Calculated properties

Calculations on Ga3AlP2As2 (space group Fmm2) (+1.5% biaxial strain in the (100) plane, other dimensions held) with HSE06 hybrid DFT yield a computed band gap E_g of 1.89 eV.

With HSE06 hybrid DFT, we obtain for Ni2PtAl3 (space group P3m1) (+0.5% biaxial strain in the (10-10) plane) a computed band gap E_g of 0.00 eV.

Calculations on Zr3S2SeTe3 (space group R3) with HSE06+D3(BJ) (remark: doubtful) yield a computed band gap E_g of 0.25 eV.

Calculations on SrAg4Zn (space group P-6m2, no. 187) (+3% biaxial strain in the (0001) plane, other dimensions held) with WC yield a computed band gap E_g of 0.00 eV.

Calculations on La6Al2NO (space group Fm-3m, no. 225) with GGA-PBEsol yield a computed band gap E_g of 0.00 eV.

With GGA-PBEsol, we obtain for AgAl2AsSe2 (space group I-4m2, no. 119) a computed band gap E_g of 0.78 eV.

Calculations on Pt2Al3 (space group P63/mmc) (at 3 GPa) with DFT-LDA yield a computed band gap E_g of 0.00 eV.

Calculations on Cu2HgSnSe4 (space group Fmm2, no. 42) with HSE06 hybrid DFT yield a computed band gap E_g of 0.31 eV. In experiments on Cu2HgSnSe4 (stannite, I-42m), the band gap is 0.17 eV (300 K, direct).

Calculations on NbSb6O12 (space group R-3, no. 148) with HSE06 hybrid DFT yield a computed band gap E_g of 0.00 eV.

With PBEsol+D3(BJ), we obtain for CsAu2As (space group Cmcm, no. 63) a computed band gap E_g of 0.87 eV.

Calculations on RbKCu2H4 (space group F-43m) with SCAN yield a computed band gap E_g of 2.28 eV.

Calculations on Sn5SSe3Te (space group I4mm, no. 107) (-1% uniaxial strain along [001]) with AM05 (remark: doubtful: the gap is so narrow that the bands may be crossed or inverted) yield a computed band gap E_g of 0.08 eV.

Calculations on C6H6Se4 (space group P2_1, no. 4) (at 0.5 GPa) with PBEsol+D3(BJ) yield a computed band gap E_g of 0.79 eV.

Calculations on FeB2 (space group P6/mmm, no. 191) with GGA-PBEsol yield a computed band gap E_g of 0.00 eV.

Calculations on Ti3Ir2NiIn2Si (space group Ama2, no. 40) with HSE06 hybrid DFT yield a computed band gap E_g of 0.00 eV.

With mTASK, we obtain for WS2 (space group P-6m2, no. 187) (at 4.5 GPa) a computed band gap E_g of 1.67 eV. In the lab, WS2 (P-6m2) shows an optical gap of 2.0 eV (film, 1 layer, photoluminescence).

Calculations on Sr2CdSb2 (space group Cmc21) with HSE06 hybrid DFT yield a computed band gap E_g of 1.24 eV.

With HISS, we obtain for ZrTi4Se10 (space group P-3m1, no. 164) (on the lattice of ZrTi4S10) a computed band gap E_g of 0.00 eV.

With GGA-PBEsol, we obtain for Ni2Sn3 (space group P-3m1, no. 164) a computed band gap E_g of 0.00 eV.

With rev-vdW-DF2, we obtain for Al2O3 (space group Pbca) a computed band gap E_g of 5.82 eV. Measurements on Al2O3 (hR10, R-3c) find a band gap of 8.7 eV (ceramic, >99% purity).

With GGA-PBEsol, we obtain for LaFeCuAl5 (space group Imm2, no. 44) (+4.5% shear strain between [001] and [010]) a computed band gap E_g of 0.00 eV.

Calculations on Ti3ZrS3Se5 (space group Cm, no. 8) (at 2 GPa) with OFR2 yield a computed band gap E_g of 0.00 eV.

Calculations on In5N4P (space group R3m, no. 160) with HSE06 hybrid DFT yield a computed band gap E_g of 0.00 eV.

With DFT-LDA, we obtain for AuAgS4 (space group P2/c, no. 13) (+3% biaxial strain in the (001) plane) (remark: doubtful: the result may owe much to the strain of another method's geometry) a computed band gap E_g of 0.40 eV.